Computed values

With r2SCAN, with faces that a learned potential relaxed and DFT didn't, we obtain for MoB6O12 (space group R-3) a nanoparticle formation energy ΔE_f at a size of 5 nm, using slab models relaxed only with a machine-learned interatomic potential of -2.320 eV per atom.

Calculations on the (130) face of La4O5Te (space group I-4) with r²SCAN (remark: may be polar) yield a surface energy γ of 0.92 J m-2.

With HSE06, we obtain for InAlSi2Se4S2 (space group P1) a calculated energy band gap of 3.26 eV.

Calculations on Ba5P3 (space group Cmcm) with r2SCAN+rVV10 (remark: the magnetic order is undecided) yield a net magnetic moment μ of 0.10 Bohr magnetons per atom.

With r²SCAN, we obtain for H_i in Sr4Zr2GeSiO12 (space group R-3) an interstitial hydrogen binding energy of -3.24 eV, a partial atomic volume of a single added H atom of 4.0 Å^3 and a M_tot(host cell + one H atom) − M_tot(host cell) of 1 μB.

With r2SCAN+DMFT at 600 K with a fixed double counting, paramagnetic, we obtain for the manganese aluminum boride Mn3AlB4 (space group Pmmm) (double counting: fixed, kelvin: 600) a charge gap of the paramagnetic DMFT solution of 0.0 eV.

With r²SCAN, we obtain for YTi2O4 (space group Cmcm) a formation energy of -3.22 eV per atom.

Calculations on the Ti-W-Ni-Cu compound Ti3W2NiCu3 (space group Cmcm) with r2SCAN, from the Fermi surface yield an average plasma frequency ω_p of 3.48 eV.

Calculations on the Ir-Ga-Al compound Ir2GaAl (space group Fm-3m) with r2SCAN, from the Fermi surface yield an average plasma frequency ω_p of 4.59 eV.

With r²SCAN, we obtain for BaMn4FeGe2Sb (space group P4/mmm) (remark: the magnetic order is undecided) a net magnetic moment μ of 0.00 Bohr magnetons per atom.

With r2SCAN+rVV10, we obtain for NaBiTeS (space group R3m) a calculated energy band gap of 1.76 eV.

With r2SCAN+U, we obtain for the vanadium oxide V2O5 (space group P4/n) a calculated minimum direct band gap of 1.63 eV. Measurements on V2O5 (Pmmn) find a smallest direct gap of 2.3 eV (powder, diffuse reflectance).